Computed values

| crystal | symmetry | case | observed | theory | remark | result |
|---|---|---|---|---|---|---|
| WAs$_{2}$ | C2/m, #12 | Ge at the As position (6-fold site), 1 of 24 replaced | - | PBEsol | - | average DOS within approximately ±0.4 eV of the Fermi level 0.396 states/eV per atom |
| ZrTiPdIn | P4mm | - | - | PBEsol | - | formation energy per atom -0.43 eV atom⁻¹ |
| GaNi$_{2}$Ti | P4/mmm, #123 | - | - | r²SCAN+rVV10 | - | average DOS within approximately ±0.4 eV of the Fermi level 0.717 states/eV per atom |
| Y3ScRh4Te4 | P-43m | - | - | HSEsol | doubtful: it includes the strain energy of another functional's geometry | ScRhTe–YRhTe mixing energy (F$\bar{4}$3m endmembers as reference) 7.52 meV/atom |
| Au$_{3}$Rh$_{2}$Y$_{3}$ | - | (10$\bar{1}$0)-oriented film, slab thickness of about 12 Å, indexed in the ordered cell, Rh atoms nearest the surface replaced with Co | - | HISS | - | theoretical energy band gap 0.00 eV |
| CuNiSc(100) slab | Cmcm, #63 | film thickness 3.9 Å | - | PBEsol | - | surface energy 1.81 J/m^2 |
| Sc$_{4}$S$_{3}$ | Cmmm, #65 | - | - | r2SCAN | - | lattice constant a 7.231 angstrom; lattice constant b 10.19 angstrom; lattice parameter c 3.638 angstrom |
| EuPtGe | P213 | (001) surface, 9.7 Å film | bulk EuPtGe (P213): band gap 0 eV (metallic, no gap) | HISS | - | theoretical energy band gap 0.00 eV |
| RhPoBr | C2/m | sheet, 3 layers | - | BEEF-vdW | - | E$_{vac}$ − E$_{CBM}$ 4.43 eV |
| InZr$_{2}$ | P6$_{3}$/mmc, #194 | neutral H at an interstitial site, Zr-rich limit, 36-atom supercell | - | N12 | doubtful: it includes the strain energy of another functional's geometry | formation energy E$_{f}$ -0.28 eV |
| V$_{2}$HfO$_{6}$ | C2/m, #12 | - | - | HSE06 | - | shortest nearest-neighbor distance 1.660 angstrom |
| In$_{5}$Ag(110) slab | P4/mmm, #123 | film thickness 6.9 Å | - | HSE06 | - | theoretical energy band gap 0.00 eV |
| TiPtNiZn | I-4m2 | neutral Ti-on-Zn antisite, 32-atom cell | - | r2SCAN | doubtful: the average over energy may be far from the value at the Fermi level itself, and can even change the other way | average DOS within approximately ±0.4 eV of the Fermi level 0.586 states/eV per atom |
| La2Pt2SbP | P3m1 | (11-20) surface, 4.4 Å film | - | optB88-vdW | - | ionization potential (IP) 3.44 eV |
| MgCd5HgTe7 | P1 | neutral Hg-on-Cd antisite (site 2 of 5), 28-atom cell, from the pure elements | - | PBEsol | - | formation energy E$_{f}$ 0.50 eV |
| HfSi$_{2}$ | C2/c, #15 | Pd at the Si position (next to 4 Hf and 4 Si), 1 of 20 replaced | - | SG4 | - | average DOS within approximately ±0.4 eV of the Fermi level 0.249 states/eV per atom |
| Ag$_{2}$SrBaSb$_{2}$Se$_{6}$ | Pm, #6 | - | - | HSE06 | - | hole effective mass m$_{h}$* harmonically averaged over directions 0.899 m₀; Γ-point frequency of the computational cell's topmost phonon branch 184.8 cm-1; BaAgSbSe$_{3}$–SrAgSbSe$_{3}$ mixing energy (P21/m endmembers as reference) 2.671 meV/atom |
| AlGa$_{3}$Sb$_{4}$ | C222$_{1}$, #20 | neutral antisite Ga on the Sb sublattice (next to 2 Al and 2 Ga), supercell size: 32 atoms | - | SCAN+rVV10 | doubtful: the moment doesn't fit the electron count, so bands are partly filled on this k-mesh | net spin magnetization integrated over the cell 0.885 μ_B; largest single-site spin moment (m$_{max}$) 0.110 μ_B |
| YGe$_{2}$NbO$_{6}$(010) slab | Amm2, #38 | film thickness 9.3 Å | - | PBEsol | - | ionization potential (IP) 6.29 eV |
| Zn$_{2}$HgCd$_{2}$Se$_{5}$(11$\bar{2}$0) slab | R3m, #160 | film thickness 8.3 Å | - | r2SCAN | - | ionization potential (IP) 5.91 eV |
| Sn$_{4}$Ge$_{6}$S$_{2}$Te$_{7}$Se | Pm, #6 | - | - | MACE-MPA-0 (machine-learned potential) | - | formation energy per atom -0.20 eV atom⁻¹ |
| Si$_{4}$CGe$_{3}$(11$\bar{2}$0) slab | P3m1, #156 | film thickness 7.4 Å | - | PBEsol | - | surface energy 0.60 J/m^2 |
| Al$_{4}$PAs$_{3}$ | P3m1, #156 | Se at the As position (site 2 of 3), 1 of 12 replaced | - | r²SCAN+D4 | - | ΔE$_{sub}$ 0.79 eV |
| Be12Au | I4/mmm | Li substituting for Au, 1 in 4 | - | r²SCAN+SOC | - | average DOS within approximately ±0.4 eV of the Fermi level 0.229 states/eV per atom |